According to GW (G₀W₀@PBEsol), wurtzite GaP (+1.2% uniaxial strain along [11-20]) has a calculated min. direct gap of 1.859 eV. Experiment gives GaP (P63mc) a band gap of 2.19 eV (nanostructure, film, 10 K, photoluminescence excitation).

According to PBE0, SiO₂ (No. 5) has a calculated min. direct gap of 8.299 eV. Measurements on SiO2 (P42/mnm) find an optical gap of 8.75 eV (single crystal, 290 K, optical absorption threshold).

According to PBE0, ThO₂ (No. 225) has a calculated min. direct gap of 7.058 eV. When it is measured, the band gap is 5.4 eV (fluorite (cubic), single crystal, spectroscopic ellipsometry).

According to optB88-vdW, Si₂GeO₆ (No. 5) (+0.5% uniaxial strain along [010]) has a calculated min. direct gap of 4.831 eV.

According to HSE06@PBE, Na₃AlP₂ (No. 15) (-3% biaxial strain in the (001) plane) has a calculated min. direct gap of 2.624 eV.

According to DFT (PBE), CaMnSe₂ (No. 141) has a calculated min. direct gap of 1.260 eV.

At the r2SCAN meta-GGA level, Li₂SrSnS₄ (No. 121) (at 3 GPa) shows a calculated min. direct gap of 3.006 eV. As measured, Li2SrSnS4 (tetragonal, I-42m) at ambient pressure has a band gap of 3.1 eV.

According to WC, cubic perovskite KNbO₃ (-2.25% biaxial strain in the (110) plane, other dimensions held) has a calculated min. direct gap of 2.135 eV.

At the PBE0@PBE level, CdZn₃S₃Se (No. 8) (+0.8% biaxial strain in the (001) plane) shows a calculated min. direct gap of 3.178 eV.

According to r2SCANh, Ge₂CO₂ (No. 119) has a calculated min. direct gap of 2.687 eV.

At the DFT (PBEsol) level, Sc3YB2N6 (Cm) (-2% biaxial strain in the (100) plane) shows a calculated min. direct gap of 2.190 eV.

At the r2SCAN+D3(BJ) level, Sc₂Zr₂O₇ (No. 227) shows a calculated min. direct gap of 2.325 eV.

According to HSE06@PBE, Ge2HfZrO6 (P4mm) has a calculated min. direct gap of 3.209 eV.

According to HSE06@PBE, MgLu₂O₄ (No. 139) has a calculated min. direct gap of 5.063 eV.

According to PW91, Li8HfO6 (R-3) (at 6 GPa) has a calculated min. direct gap of 5.866 eV.

According to HSE06@PBE, WMoTe₄ (No. 59) (+0.75% uniaxial strain along [001]) has a calculated min. direct gap of 1.290 eV.

At the HSE06@PBE level, SnO2 (R32) shows a calculated min. direct gap of 3.714 eV. Experiment gives SnO2 (tetragonal, P42/mnm) a band gap of 3.6 eV.

According to DFT (PBEsol), RbLaAu₄O₈ (No. 82) (-3.6% biaxial strain in the (001) plane, other dimensions held) has a calculated min. direct gap of 1.692 eV.

At the DFT (PBEsol) level, ScAlNb2O8 (C222) (+3.6% biaxial strain in the (010) plane, other dimensions held) shows a calculated min. direct gap of 1.938 eV.

At the HSE06@PBE level, Zn₄S₃Se (No. 156) (+0.5% biaxial strain in the (0001) plane) shows a calculated min. direct gap of 2.731 eV.

According to PBE0, CsCl-type CsH (+0.75% shear strain between [110] and [001]) has a calculated min. direct gap of 4.303 eV. As measured, CsH (Fm-3m) has a band gap of 4.4 eV (at zero pressure).

At the r2SCAN+rVV10 level, A-type La₂O₃ shows a calculated min. direct gap of 4.301 eV. When La2O3 (C-form, Ia-3) is measured, the optical gap is 5.6 eV (film, onset of strong absorption, UV absorption edge).

At the HSE06 hybrid DFT level, cubic CsPbF₃ (No. 221) (+1.5% uniaxial strain along [001]) shows a calculated min. direct gap of 3.696 eV.

At the DFT (PBEsol) level, BaSrHf₂O₆ (No. 38) shows a calculated min. direct gap of 2.949 eV.

At the DFT (PBE) level, C5SnN8 (I-4) shows a calculated min. direct gap of 1.280 eV.

At the HSE06 hybrid DFT level, ScGaZnO₄ (No. 160) shows a calculated min. direct gap of 4.193 eV.

At the HSE06@PBE level, Ca2AuN (Fm-3m) shows a calculated min. direct gap of 1.059 eV.

According to HSE06@PBE, AlGa2N3 (Imm2) (at 8 GPa) has a calculated min. direct gap of 4.084 eV. When AlGa2N3 (alloy, P63mc) is measured, the band gap is 4.09 eV (film, photoluminescence peak).

At the HSEsol level, AlCdInO₄ (No. 160) (at 7.5 GPa) shows a calculated min. direct gap of 2.701 eV.

At the DFT (PBE) level, InGaAl₅As₇ (No. 8) (-2% uniaxial strain along [010]) shows a calculated min. direct gap of 0.985 eV.

At the PBE0@PBE level, InGa₃Te₄ (No. 156) (-1% uniaxial strain along [1-100]) shows a calculated min. direct gap of 1.558 eV.

At the DFT (PBE) level, BaPbSn₂O₆ (No. 25) (at 4 GPa) shows a calculated min. direct gap of 1.659 eV.